DFT results

Formula & Symmetry & Case & Method & Remark & ΔEf [eV/atom] & experiment \\
\hline
Y3Si2I & P-3m1 & - & PET-OMAD-S (machine-learned potential) & - & -0.91 & - \\
Sn5SeTe4 & C2/m & - & PET-OMAD-S (machine-learned potential) & - & -0.32 & - \\
Sn3Zn2O5 & I4/mmm & - & MACE-MPA-0 (machine-learned potential) & - & -1.17 & - \\
TiNbCN & R3m & - & vdW-DF & - & -1.24 & - \\
Cs4CuMnF8 & I4/mcm & - & PBE+U & - & -2.76 & - \\
Pd2Si3 & P-3m1 & - & SevenNet-l3i5 (machine-learned potential) & doubtful: it relaxed to a cell whose proportions differ from the given one's by over 8% & -0.29 & - \\
TaNbN & P4/nmm & - & PBEsol & doubtful: it includes the strain energy of another functional's geometry & -0.82 & - \\
ordered In0.25Ga0.25Al0.5N & P3m1 & - & PBEsol & - & -0.84 & - \\
Ge6O & P-31m & - & LDA & doubtful: it includes the strain energy of another functional's geometry & 0.10 & - \\
LaSnAlTiO6 & F-43m & - & LDA & - & -3.10 & - \\
BaCd & Pm-3m & - & MACE-MPA-0 (machine-learned potential) & - & -0.33 & - \\
3C-SiC & - & - & PET-OMAD-S (machine-learned potential) & - & -0.27 & formation enthalpy = -65.3 kJ/mol (cubic, beta, 298.15 K) \\
NaTaO3 & Amm2 & - & r2SCAN & - & -2.87 & NaTaO3 (orthorhombic perovskite, Pnma): formation enthalpy = -1378 kJ/mol (powder, 298 K, oxide melt solution calorimetry with thermochemical cycle) \\
ZrTaPtZn & P4mm & - & r2SCAN & - & -0.37 & - \\
Ge2BiSbTe5 & R3m & - & LDA & - & -0.12 & - \\
BVCSn & P3m1 & - & PET-OMat-S (machine-learned potential) & - & 0.25 & - \\
CdAl2SiO6 & P-6m2 & - & SevenNet-l3i5 (machine-learned potential) & doubtful: it relaxed to a cell whose proportions differ from the given one's by over 8% & -1.92 & - \\
ordered WS1.5Se0.5 & P3m1 & - & MACE-MPA-0 (machine-learned potential) & doubtful: it includes the strain energy of another functional's geometry & -0.72 & - \\
WSeTe & P-6m2 & - & PBE+D3(BJ) & - & -0.30 & - \\
ordered W0.5Mo0.5S1.5Te0.5 & P3m1 & - & r2SCAN+rVV10 & doubtful: it includes the strain energy of another functional's geometry & -0.72 & - \\
ordered NbSe1.5Te0.5 & P-6m2 & ordered P3m1 structure with 15% unlike-atom pairs & PBE+D3(BJ) & - & -0.76 & - \\
TaWN2 & P3m1 & - & SevenNet-0 (machine-learned potential) & - & -0.57 & - \\
CsScSeTe & Fmmm & - & PBE & - & -1.31 & - \\
CdSc2S4 & Fd-3m & - & PET-OMat-S (machine-learned potential) & - & -1.57 & - \\